First-principles data

Task: estimate the GGA-PBEsol result for a sheet of AsSbSeTe2.
Answer: lowest optical phonon at the zone centre (negative if imaginary) 49.31 cm⁻¹

Q: What does PET-MAD-S 1.6 (machine-learned potential) give for α-MoSi2 in I4/mmm (-2.4% uniaxial strain along [001])?
A: The energy relative to the unstrained cell is 13.27 meV/atom and the uniaxial stress, positive in tension is -13.91 GPa.

Experimentally, unstrained Bi2Cs3Br9 (P-3m1) has a volume of 38.79 Å³/atom (diffraction).
Q: What does r²SCAN give for Bi2Cs3Br9 perovskite (+4.5% [1-100] uniaxial strain)?
A: The volume is 40.6 Å³/atom.

Q: What does SevenNet-l3i5 (machine-learned potential) give for CaPdO2 in P4/mmm?
A: The formation energy is -1.58 eV/atom.

Q: What does PET-OMAD-S (machine-learned potential) give for tetragonal Ga3In5N8 in No. 81?
A: The shear modulus (Hill average) is 63.24 GPa, the Young's modulus (Hill average) is 165.9 GPa, the elastic constant C11 is 199.3 GPa, the elastic constant C12 is 120.3 GPa, the elastic constant C13 is 123.0 GPa and the elastic constant C33 is 190.5 GPa.

Task: estimate the PW91 result for Ga3P2As in P3m1 (+5.4% shear strain between [1-100] and [0001]).
Answer: hole mass (harmonic mean over directions) 0.176 m_e

Q: What does LDA give for tetragonal Sn2CaBaO6 in No. 123?
A: The lowest optical phonon at the zone centre (negative if imaginary) is -135.3 cm⁻¹.

Q: What does GFN1-xTB (tight binding) give for trigonal Al2InP3 in No. 156?
A: The shear modulus (Hill average) is 30.71 GPa, the Young's modulus (Hill average) is 80.29 GPa, the elastic constant C11 is 113.5 GPa, the elastic constant C12 is 49.55 GPa, the elastic constant C13 is 42.40 GPa and the elastic constant C33 is 129.7 GPa.

Task: estimate the WC result for orthorhombic CoRuV2Si2 in No. 31 (applied [010]–[001] shear of +1.2%).
Answer: density of states within about 0.4 eV of the Fermi level 0.931 states/eV per atom, energy relative to the unstrained cell 0.590 meV/atom and shear stress 1.250 GPa

Task: estimate the GGA-PBEsol result for a 2D slab of HfNBr (+2% equibiaxial in-plane strain).
Answer: lowest optical phonon at the zone centre (negative if imaginary) 49.42 cm⁻¹

Task: estimate the GGA-PBE result for orthorhombic Ga3In2BSb6 in No. 25.
Answer: volume 30.2 Å³/atom

Q: What does PBE+D3(BJ) give for trigonal TiSSe in No. 156 (same cell size and shape as HfSSe)?
A: The elastic constant C44 is 8.66 GPa.

Task: estimate the r²SCAN result for HfGeSi2O8 in I-4m2.
Answer: formation energy -2.68 eV/atom

Task: estimate the r²SCAN result for trigonal ZnMgO2 in No. 156 (biaxially strained by +2% in the (0001) plane).
Answer: volume 12.0 Å³/atom

Experiment gives Na2S (Fm-3m) a volume of 23.39 Å³/atom (diffraction).
Task: estimate the LDA result for antifluorite Na2S in No. 225.
Answer: volume 21.8 Å³/atom

Task: estimate the r²SCAN result for tetragonal Ru2LaP2 in No. 139 (biaxially strained by -1.2% in the (110) plane).
Answer: volume 17.4 Å³/atom

Task: estimate the GGA-PBEsol result for monoclinic MgSiTa2O8 in No. 3.
Answer: volume 10.1 Å³/atom

Task: estimate the vdW-DF-C09 result for tetragonal VLaNaO4 in No. 107 (applied [001]–[100] shear of +1.8%).
Answer: magnetic moment 0.11 μB/atom

Q: What does GGA-PBEsol give for tetragonal In3Cu in No. 123 (same cell size and shape as AgIn3) (remark: doubtful)?
A: The density of states within about 0.2 eV of the Fermi level is 0.444 states/eV per atom.

Q: What does LDA give for SnSi4C3Ge2 in R3m (at 8 GPa)?
A: The volume is 14.2 Å³/atom.

Task: estimate the GGA-PBE result for tetragonal MoGeHf in No. 107.
Answer: volume 17.5 Å³/atom

Q: What does SevenNet-l3i5 (machine-learned potential) give for NiWO4 in P2/c (+3% uniaxial strain along [100], other dimensions held) (remark: not the ground state)?
A: The lowest optical phonon at the zone centre (negative if imaginary) is 91.12 cm⁻¹.

Q: What does rev-vdW-DF2 give for AlZr2C MAX phase in No. 194?
A: The volume is 17.3 Å³/atom.

Task: estimate the GW (G₀W₀@PBE) result for ZrSnSe4 in P-3m1 (+2% biaxial strain in the (0001) plane).
Answer: computed smallest direct gap 1.668 eV